DFT results

manganese cobalt antimonide (MnCoSb) (P4/nmm) was studied in r²SCAN, where its density equals 7.79 g/cm³, its energy above competing phases equals 17 meV/atom, its cohesive energy equals 3.67 eV/atom and its states at Fermi level equals 0.35 per eV per atom. Within r²SCAN, titanium manganese cobalt antimonide (Ti2MnCo2Sb3) (P3m1) is found to have a density of 7.15 g/cm³, an energy above competing phases of 97 meV/atom, a cohesive energy of 4.17 eV/atom and a states at Fermi level of 0.24 per eV per atom. Within r²SCAN, L11 CoPt is found to have a volume of 13.4 Å³/atom. When CoPt (P4/mmm) is measured, the volume is 13.34 Å³/atom (diffraction). Ba3Er4O9 (P3) was studied in r²SCAN, where its volume equals 17.0 Å³/atom. In experiments on Ba3Er4O9 (R3), the volume is 16.76 Å³/atom (diffraction). BiLaO2Te (Cmcm) was studied in HSE06+D3, where its energy of formation equals -2.09 eV/atom. intermetallic NpRh2Al (I4/mmm) was studied in r²SCAN, where its bulk modulus equals 153 GPa. Within PBEsol, harmonic, lithium samarium sulfide (LiSmS2) (R-3m) is found to have a lowest optical phonon at Γ (negative if imaginary) by PBEsol of 24 cm⁻¹, a highest phonon at Γ without the LO shift by PBEsol of 373 cm⁻¹, a lowest phonon among the waves that double the cell (negative if imaginary) by PBEsol of 17 cm⁻¹, a most imaginary phonon (negative, or 0 if there is none) by PBEsol of 0 cm⁻¹, a top of the phonon spectrum by PBEsol of 374 cm⁻¹ and a mean phonon frequency by PBEsol of 184 cm⁻¹. intermetallic Na2Tl5Bi (I4/mmm) was studied in r²SCAN, where its density equals 9.24 g/cm³, its cohesive energy equals 1.99 eV/atom and its states at Fermi level equals 0.47 per eV per atom. Within r²SCAN, intermetallic MnNi2Be (P4/mmm) is found to have a volume of 10.2 Å³/atom. LaV2OF5 (P4/mmm) was studied in r²SCAN+U, where its density equals 4.90 g/cm³ and its energy above competing phases equals 95 meV/atom. Within r²SCAN+U, CaCoO6Si2 pyroxene is found to have a density of 3.75 g/cm³ and an energy above competing phases of -9 meV/atom. Within HSE06, zircon-type BNbO4 is found to have a computed band gap of 4.30 eV. Within r²SCAN, yttrium platinum silicide (YPtSi) (Pnma) is found to have a net moment of 0.00 μB/atom. tilasite (AsCaFMgO4) was studied in r²SCAN, where its volume equals 12.1 Å³/atom. In experiments on it, the volume is 12.11 Å³/atom (diffraction). Within HSE06, lithium manganese oxide (LiMnO3) (C2/m) is found to have a volume of 10.1 Å³/atom. magnesium beryllium selenide (Mg2BeSe3) (Cmc21) was studied in r²SCAN, where its energy of formation equals -1.26 eV/atom.